## MgAl₂SiO₆ (P3̄m1), +3% biaxial strain parallel to (0001), zero out-of-plane strain
DFT (r2SCAN) results
average electron effective mass: 0.44 m₀

## K₂MnCoF₆ (P4/mmm)
PET-OMat-S (machine-learned potential) results
remark: not the ground state
lowest ω_opt(Γ) (< 0 if imaginary): 78.75 1/cm

## zinc-blende AlAs (F-43m), -1.5% biaxial strain in the (001) plane
GFN1-xTB (tight binding) results
average volume per atom: 21.4 Å^3/atom
observed: unstrained AlAs (F-43m): volume = 22.67 Å³/atom (diffraction)

## ZnSiO₃ (zinc metasilicate) (C2/m)
HSE06@PBE results
calculated Eg: 4.84 eV

## WTiO4 (Cmmm), +2% uniaxial strain along [001]
DFT-PBEsol results
density of states within about 0.2 eV of the Fermi energy: 0.619 states/eV per atom
energy relative to the unstrained structure: 3.716 meV per atom
stress along the uniaxial loading direction (positive for tension): 5.593 GPa

## W₅MoN₆ (Imm2), +4.5% biaxial strain parallel to (001), zero out-of-plane strain
DFT-PBEsol results
density of states within about 0.4 eV of the Fermi energy: 0.432 states/eV per atom
energy relative to the unstrained structure: 95.11 meV per atom
mean in-plane stress σ∥ (positive = tensile): 29.71 GPa

## In₂AuBi (F4̄3m)
DFT-PBE results
density ρ: 10.13 g/cm3
average nearest-neighbor distance: 3.234 Å
lattice parameter a: 7.469 Å
average In-site bond length (8 nearest neighbors): 3.234 Å

## AlF3 (Pm-3m), +2% biaxial strain in the (001) plane, other dimensions held
r2SCAN+D3(BJ) results
average electron effective mass: 0.55 m₀

## alpha-MoSi2 (I4/mmm)
revPBE results
average volume per atom: 13.7 Å^3/atom
observed: volume = 13.42 Å³/atom (diffraction)

## HfGeSiSe₆ (P2)
DFT-PBE results
E_f: -0.36 eV per atom

## CaPbSn₂O₆ (Amm2)
MACE-MPA-0 (machine-learned potential) results
average volume per atom: 14.0 Å^3/atom

## MnSi₂ (manganese disilicide) (I4/mmm)
DFT (r2SCAN) results
density of states within about 0.2 eV of the Fermi energy: 0.205 states/eV per atom
Fermi-surface average of vF: 4.893 10⁵ m/s
spin polarization near the Fermi level: 83.89 %
largest atomic spin magnetic moment: 1.157 μ_B
energy relative to the I4/mcm phase: -144.3 meV per atom

## SOD-magnesium oxide, under biaxial strain of -3% in the (001) plane
PET-OMAD-S (machine-learned potential) results
energy relative to the unstrained structure: 17.48 meV per atom
mean in-plane stress σ∥ (positive = tensile): -6.616 GPa

## CdCl2-type nickel(II) chloride (R3̄m), under biaxial strain of +2% in the (0001) plane
TASK results
largest atomic spin magnetic moment: 1.641 μ_B
observed: unstrained NiCl2 (R-3m): ordered moment = 2.11 μB (for Ni)

## L12 Pd₃Au, under biaxial strain of -2% in the (110) plane
RPBE results
remark: doubtful
Fermi-surface average of vF: 2.590 10⁵ m/s

## Si₃Ge (P4̄m2)
MACE-MPA-0 (machine-learned potential) results
average volume per atom: 21.1 Å^3/atom

## Hg₃PAs (P6̄m2)
DFT-PBEsol results
density ρ: 9.178 g/cm3
average nearest-neighbor distance: 2.597 Å
lattice parameter a: 4.283 Å
c lattice constant: 8.061 Å
mean first-shell distance ⟨R⟩ for the Hg site: 2.734 Å

## BiOF (bismuth oxyfluoride) (R3̄m)
DFT (LDA) results
average volume per atom: 15.0 Å^3/atom
observed: BiOF (P4/nmm): volume = 14.66 Å³/atom (diffraction)

## ScGaO3 (R3c)
DFT-PBE results
lattice parameter a: 5.229 Å
c lattice constant: 13.96 Å
density ρ: 4.902 g/cm3
average nearest-neighbor distance: 1.980 Å

## HfSiSe (hafnium silicon selenide) (P4/nmm), under biaxial strain of -2% in the (001) plane
DFT (r2SCAN) results
remark: doubtful: it relaxed to a cell whose proportions differ from the given one's by over 8%
average volume per atom: 19.2 Å^3/atom
observed: unstrained HfSiSe (P4/nmm): volume = 18.27 Å³/atom (diffraction)

## CdZnS₂ (P3m1)
DFT-PBE results
average volume per atom: 22.9 Å^3/atom

## Zn₅Al₃ (F222)
PET-OMat-S (machine-learned potential) results
shear modulus (VRH average): 9.51 GPa
Young's modulus (Voigt–Reuss–Hill average): 27.18 GPa
Poisson's ratio (Voigt–Reuss–Hill average): 0.428
speed of sound (longitudinal, polycrystalline): 3.755 km s⁻¹
S-wave velocity of the polycrystalline material: 1.330 km s⁻¹
elastic Debye temperature θD: 179.6 K

## K₂PtBr₄ (potassium tetrabromoplatinate(II)) (P4/mmm), +2.4% biaxial strain parallel to (001), zero out-of-plane strain
DFT-PBE results
lowest ω_opt(Γ) (< 0 if imaginary): 38.88 1/cm

## HfTaNbN₃ (P3m1)
DFT (r2SCAN) results
remark: doubtful: it includes the strain energy of another functional's geometry
E_f: -1.33 eV per atom

## Si₂GeO₆ (C2)
rev-vdW-DF2 results
remark: doubtful
directionally averaged hole effective mass (harmonic mean): 3.340 m₀

## Mg2Zn3Se5 (R3m)
PBE+D3(BJ) results
calculated Eg: 1.62 eV

## In₂BAlAs₄ (P3m1)
DFT-PBE results
density of states within about 0.2 eV of the Fermi energy: 0.068 states/eV per atom

## Cu₂MnZrF₈ (I4̄)
PBE+U results
E_f: -2.79 eV per atom

## MoCrB₄ (P6/mmm), +2.25% strain applied along the [11̄00] axis
DFT-PBE results
average lateral strain: -0.553 %

## NaIn₃ (Pm3̄m)
DFT-PBEsol results
average volume per atom: 24.7 Å^3/atom

## vanadium dioxide(R)
DFT-PBEsol results
density of states within about 0.2 eV of the Fermi energy: 0.504 states/eV per atom
spin polarization near the Fermi level: 82.94 %
largest atomic spin magnetic moment: 1.015 μ_B

## SnSiGe₂ (Cm), +1% strain applied along the [100] axis
DFT-PBE results
energy relative to the unstrained structure: 0.855 meV per atom
stress along the uniaxial loading direction (positive for tension): 1.047 GPa